Calculated properties

LDA (VWN) predicts that L12 Pd3Fe (space group Pm-3m) has a net moment of 1.07 μB per atom. In experiments on Pd3Fe (Pm-3m), the saturation moment per atom is 1.147 μB (experimental moment per unit cell).
LDA gives orthorhombic Co3 Fe1 Mn1 Pt3 (space group Pmmm, No. 47) (remark: doubtful) a net moment of 1.04 μB per atom.
PBE+D3(BJ) predicts that VPtSe4 (space group P2/m) (at 1 GPa) has a net moment of 0.21 μB per atom.
LDA gives a 2D sheet of Cr3 S4 (lattice fixed to that of Cr3Se4) a net moment of 1.43 μB per atom.
PBE gives MnWF6 (space group R-3) a net moment of 0.38 μB per atom.
PBE+U gives Rb3MgNi2F9 (space group P63/mmc) a net moment of 0.27 μB per atom.
r²SCAN+D3(BJ) gives rhombohedral Cd1 Cu1 Ge2 O6 (space group R3, No. 146) a net moment of 0.10 μB per atom.
PBEsol predicts that NaEuCd2 (space group P4/mmm) has a net moment of 1.81 μB per atom.
PBEsol gives monoclinic Co5 Ir2 Ni1 (space group C2/m, No. 12) (+1.6% uniaxial deformation along [100]) a net moment of 1.12 μB per atom.
PW91 predicts that rhombohedral Fe2 O6 Sr1 Zr1 (space group R32, No. 155) has a net moment of 0.59 μB per atom.
PBE+D3(BJ) gives W2TiReS8 (space group P3m1) (+2% uniaxial strain along [11-20]) a net moment of 0.03 μB per atom.
PBE+D3(BJ) gives trigonal S4 V1 W1 (space group P-3m1, No. 164) (-2% (0001) biaxial strain) a net moment of 0.11 μB per atom.